Simulation summary

| Formula | Symmetry | System | Method | Remark | Result | experiment |
|---|---|---|---|---|---|---|
| Zr3CN2 | No. 12 | [001]–[010] shear strain: +5.4% | WC | - | average DOS within approximately ±0.4 eV of the Fermi level 0.286 states/eV per atom | - |
| NiAsSe | No. 198 | under 4 GPa pressure | DFT-LDA | - | average DOS within approximately ±0.4 eV of the Fermi level 0.478 states/eV per atom | - |
| Al8NiCuMo2 | No. 123 | - | DFT (PBE) | - | average DOS within approximately ±0.4 eV of the Fermi level 0.195 states/eV per atom | - |
| bixbyite-type V2O3 | - | - | DFT (PBEsol) | - | average DOS within approximately ±0.4 eV of the Fermi level 0.700 states/eV per atom; spin polarization near the Fermi level 94.85 %; maximum spin magnetic moment on a single atom 1.565 Bohr magnetons | ordered moment = 0.4 μB (cubic bixbyite, for V, 4 K, neutron powder diffraction) |
| ordered Ta0.5Nb0.5N | No. 38 | Amm2-ordered, unlike-pair fraction 58% | r2SCAN meta-GGA | - | average DOS within approximately ±0.4 eV of the Fermi level 0.070 states/eV per atom | - |
| In5SbSe2Te7 | No. 156 | at the lattice parameters of Bi5SbSe2Te7 | r2SCAN+D3(BJ) | - | average DOS within approximately ±0.4 eV of the Fermi level 0.317 states/eV per atom | - |
| Sn2Si4C3Ge3 | No. 156 | - | rev-vdW-DF2 | - | average DOS within approximately ±0.4 eV of the Fermi level 0.180 states/eV per atom | - |
| NiRhCo2P2 | No. 189 | under 10 GPa pressure | r2SCAN meta-GGA | doubtful | average DOS within approximately ±0.4 eV of the Fermi level 0.617 states/eV per atom; spin polarization near the Fermi level -63.81 % | - |
| As2GaN3 | No. 156 | - | DFT-LDA | - | average DOS within approximately ±0.4 eV of the Fermi level 0.146 states/eV per atom | - |
| CoGe2 | No. 64 | - | vdW-DF2 | - | average DOS within approximately ±0.4 eV of the Fermi level 0.429 states/eV per atom | - |
| W4TaGeSi9 | No. 107 | +1% biaxial strain parallel to (001) | PW91 | - | average DOS within approximately ±0.4 eV of the Fermi level 0.196 states/eV per atom | - |
| ordered TiGe0.5Si1.5 | No. 13 | +1% biaxial strain parallel to (001) | DFT (PBEsol) | - | average DOS within approximately ±0.4 eV of the Fermi level 0.361 states/eV per atom; strain-induced change in total energy 2.337 meV per atom; average in-plane stress (tensile positive) 3.040 GPa | - |
| Pt6Au5Zn | P-6m2 | +0.8% biaxial strain in the (10-10) plane | PW91 | - | average DOS within approximately ±0.4 eV of the Fermi level 0.514 states/eV per atom | - |
| Hf4Zr2C3N3 | Cm | -2.4% biaxial strain in the (010) plane | DFT (PBE) | - | average DOS within approximately ±0.4 eV of the Fermi level 0.228 states/eV per atom; strain-induced change in total energy 24.58 meV per atom; average in-plane stress (tensile positive) -13.78 GPa | - |
| TaWB4 | P-6m2 | - | optB86b-vdW | - | average DOS within approximately ±0.4 eV of the Fermi level 0.230 states/eV per atom | - |
| IrRuTi2O8 | No. 35 | - | revTPSS | - | average DOS within approximately ±0.4 eV of the Fermi level 0.398 states/eV per atom; spin polarization near the Fermi level 1.67 %; maximum spin magnetic moment on a single atom 0.810 Bohr magnetons | - |